DFT results

PbSnSTe (#160), (11-20) plane strained biaxially by -1.2% by GGA-PBE => a 4.350 Å, lattice constant c 21.32 Å, ρ$_{calc}$ 6.852 g/cm³, nearest-neighbor distance averaged over all atoms 2.937 Å, shortest center-to-vertex distance in the S coordination polyhedron 2.833 Å, lattice strain perpendicular to the (11-20) planes 0.930 %
CuAgGa$_2$Se$_4$ (#82) by TPSS => calculated E$_{gap}$ 0.31 eV
zinc-blende SiGe by GGA-PBEsol => ν$_H$ 0.213, H$_V$ (empirical estimate) 8.682 GPa, aggregate compressional wave velocity V$_P$ 6.330 km s⁻¹, shear sound speed (polycrystalline) 3.822 km s⁻¹, Θ$_D$ (elastic) 454.2 K
W$_2$MoSi$_6$ (#21), (010) plane strained biaxially by -3% by PET-OMAD-S (machine-learned potential) => average volume per atom 12.7 Å3/atom
BaSrHf2O6 (P4/mmm) by LAK => calculated min. direct gap 4.747 eV
Cr$_2$IBr$_5$, two-dimensional (2D) nanosheet by GGA-PBE (remark: doubtful) => VBM depth below vacuum 6.08 eV
Sb$_3$AsSe$_3$ (#160), uniaxial strain ε = +2.4% along [1-100] by PBE+D3(BJ) (remark: doubtful) => directionally averaged hole effective mass (harmonic mean) 0.775 m₀
AgNbO$_3$ (#63), uniaxial strain ε = +0.5% along [001] by GGA-PBEsol => maximum first-shell bond length around silver 2.894 Å, mean transverse normal strain -0.122 %
TlSbZr$_2$O$_6$ (#38) by MACE-MPA-0 (machine-learned potential) => lowest zone-center optical phonon frequency (negative if imaginary) -56.68 1/cm
TiNb (#166) by rev-vdW-DF2 (remark: doubtful: it includes the strain energy of another functional's geometry) => ΔH$_f$ 0.18 eV/atom
rock-salt PbS by MS2 => aggregate compressional wave velocity V$_P$ 3.667 km s⁻¹, shear sound speed (polycrystalline) 2.054 km s⁻¹, Θ$_D$ (elastic) 229.2 K; vs observed: longitudinal speed of sound 3450 m/s (300 K, ultrasonic pulse-echo), transverse speed of sound 1910 m/s (NaCl type), Debye temperature 227 K (cubic, single crystal)
PbHgSe$_2$, two-dimensional (2D) nanosheet, in-plane strain: +1.5%, biaxial by HSE03 (remark: doubtful) => VBM depth below vacuum 6.39 eV
CaH4ZnO4, sheet, +0.5% biaxial strain in its plane by HSE06@PBE => calculated E$_{gap}$ 4.68 eV
MgZn$_4$S$_5$ (#160), under 4 GPa by LDA => conduction-band effective mass 0.19 m₀
ZnTlGaO4 (R3m), +2% uniaxial strain along [11-20], other dimensions held by GGA-PBE => nearest-neighbor distance averaged over all atoms 2.031 Å, shortest center-to-vertex distance in the Zn coordination polyhedron 2.017 Å, maximum first-shell bond length around zinc 2.059 Å
B2 LuAu (#221) by AM05 => average volume per atom 21.0 Å3/atom; vs observed: volume 21.35 Å³/atom (diffraction)